Pd in Fm-3m, -1.2% uniaxial strain along [001] by MEAM (force field) -> atomic volume 14.7 Å³/atom [experimental value: unstrained Pd (Fm-3m): volume 14.75 Å³/atom (diffraction)]
2H-silicon carbide, under biaxial strain of +4.5% in the (10-10) plane, other dimensions fixed by GFN1-xTB (tight binding) -> calculated E$_{g}$ 2.61 eV [experimental value: unstrained SiC (2H, P63mc): band gap 3.2 eV]